Simulation summary

According to GW (G₀W₀@PBE), tetragonal PtS (biaxially strained by -3% in the (001) plane, cell otherwise fixed) has a computed minimum vertical band gap of 0.954 eV. Measurements on unstrained PtS (P42/mmc) find an optical gap of 0.8 eV (300 K, direct).
According to DFT (LDA), B2 PdMg ((001) biaxial strain, ε = +1%) has a density of electronic states g(E) within roughly 0.2 eV on either side of the Fermi level of 0.372 states/eV per atom.
According to DFT (PBEsol), NbAlHf₂N₄ (I-4m2) has an elastic stiffness constant C33 of 621.0 GPa, an elastic stiffness constant C44 of 132.3 GPa, an isotropic Poisson ratio (VRH) of 0.247, a polycrystalline longitudinal sound velocity of 6.994 km/s, an isotropic aggregate V_S of 4.054 km/s and a Debye temperature from elastic constants of 609.7 K.
According to DFT (PBE), InAs (at 4.5 GPa) has an arithmetic mean of the Voigt and Reuss shear moduli of 25.41 GPa, a Young's modulus E in the Hill approximation of 67.91 GPa, an elastic stiffness constant C11 of 90.18 GPa, an elastic stiffness constant C12 of 58.49 GPa, an elastic stiffness constant C44 of 34.88 GPa and an isotropic Poisson ratio (VRH) of 0.336. Measurements on InAs (F-43m) at ambient pressure find a shear modulus of 29.5 GPa (isotropic average of measured elastic constants), a Young's modulus of 74 GPa, a C11 of 84.65 GPa, a C44 of 39.5 GPa (single crystal, 293 K, ultrasonic) and a Poisson's ratio of 0.3. Measurements on InAs (zinc blende, F-43m) at ambient pressure find a C12 of 45.26 GPa (300 K).
According to vdW-DF-cx, AlWN₂ (P3m1) has a density of electronic states g(E) within roughly 0.2 eV on either side of the Fermi level of 0.677 states/eV per atom and a mean Fermi velocity ⟨v_F⟩ of 2.408 10⁵ m/s.
At the DFT (PBEsol) level, monoclinic ZrO₂ (P2₁/c) (at 12 GPa) shows an atomic volume of 11 Å3/atom. As measured, ZrO2 (P21/c) at ambient pressure has a volume of 11.73 Å³/atom (298 K, diffraction).
At the DFT (r2SCAN) level, NbLaSe₄ (C2/c) shows a ρ_calc of 5.640 g/cm3, an average nearest-neighbor distance of 2.596 angstrom, a lattice constant a of 8.439 angstrom, a b-axis length of 14.47 angstrom, a c-axis lattice parameter of 6.516 angstrom and an interaxial angle β in the conventional cell of 125.8 degrees.
According to DFT (r2SCAN), hcp Zr has an atomic volume of 24 Å3/atom. In the lab, Zr (P63/mmc) shows a volume of 23.28 Å³/atom (diffraction).
At the MACE-MPA-0 (machine-learned potential) level, zinc-blende BP (F-43m) (-2% uniaxial strain along [111]) shows a strain-induced change in total energy of 4.993 meV atom⁻¹ and a σ_uniaxial (tensile > 0) of -6.914 GPa.
According to WC, ZnO (F-43m) (at 5 GPa) has a hole effective mass m_h* harmonically averaged over directions of 0.362 m_e. As measured, ZnO (P63mc) at ambient pressure has a hole mass of 0.59 m_e (overall value).
According to CHGNet 0.3.0 (machine-learned potential), cubic Li₃Sb (+1.8% shear, axes [001] and [110]) has a strain-induced change in total energy of 0.249 meV atom⁻¹ and a σ_shear of 0.249 GPa.
According to HSE06@PBE, InCl (Cmcm) has a computed bandgap energy of 1.2 eV.
According to DFT (PBEsol), smithsonite (ZnCO₃) has a computed minimum vertical band gap of 4.539 eV.
At the optB86b-vdW level, AlB2-type TaB₂ shows an atomic volume of 9 Å3/atom. When it is measured, the volume is 8.90 Å³/atom (diffraction).
At the DFT (LDA) level, cubic Laves phase Al₂La (Fd-3m) shows an atomic volume of 21 Å3/atom.
At the DFT (PBE) level, AlB2-type YB₂ (P6/mmm) shows an in-plane ρλ product of 10.47 10⁻¹⁶ Ω m² and a product of resistivity and electron mean free path along the c direction of 14.42 10⁻¹⁶ Ω m².
At the BLYP level, Na₂ClF (P4/mmm) (remark: doubtful: the cell and its end members may not have kept one structure) shows a ΔE_mix vs. Fm-3m NaCl and Fm-3m NaF of 128.3 meV atom⁻¹.
According to DFT (PBEsol), AlAg (P-6m2) (remark: without LO-TO splitting) has a highest optical phonon frequency at Γ of 266 cm⁻¹.
At the PET-OMAD-S (machine-learned potential) level, MoP (P-6m2) (at 8 GPa) shows an atomic volume of 14 Å3/atom. Experiment gives MoP (P-6m2) at ambient pressure a volume of 14.35 Å³/atom (diffraction).
At the PBEsol on HSE06 bands with spin–orbit coupling level, SiC (P-6m2) ((0001) biaxial strain, ε = -1%) shows a direction-averaged μ_e at 300 K of 194.3 cm2/V·s, a mean mobility of electrons parallel to the strained plane at T = 300 K of 255.2 cm2/V·s, a cross-plane electron mobility (normal to the strained plane, 300 K) of 72.56 cm2/V·s, a 300 K hole mobility μ_p, avg. over crystal directions of 57.51 cm2/V·s, an average hole mobility in the strained plane at 300 K of 71.82 cm2/V·s and an out-of-plane hole mobility at 300 K (normal to the strain plane) of 28.88 cm2/V·s. In the lab, SiC (4H) shows a hole mobility of 120 cm²/(V s) (298 K, low field, doping below 1e15 cm-3). In the lab, unstrained SiC (4-layer polytype, P63mc) shows an electron mobility of 900 cm²/(V s) (300 K, handbook's upper value for pure samples).
According to AM05, TiPdSi (F-43m) has an atomic volume of 16 Å3/atom.
At the DFT (PBEsol) level, NaNCO (R3m) (at 2 GPa) shows a lowest q = 0 optical phonon frequency ν_opt (minus sign if imaginary) of 136.9 cm⁻¹.
At the DFT (PBE) level, CdTe (at 3 GPa) (remark: doubtful) shows a static dielectric constant of 11. Experimentally, CdTe (F-43m) at ambient pressure has a static permittivity of 10.36.
According to DFT (PBE), rocksalt PbSe (Fm-3m) (at 6 GPa) has an atomic volume of 27 Å3/atom. Experiment gives PbSe (Fm-3m) at ambient pressure a volume of 28.67 Å³/atom (298 K, diffraction).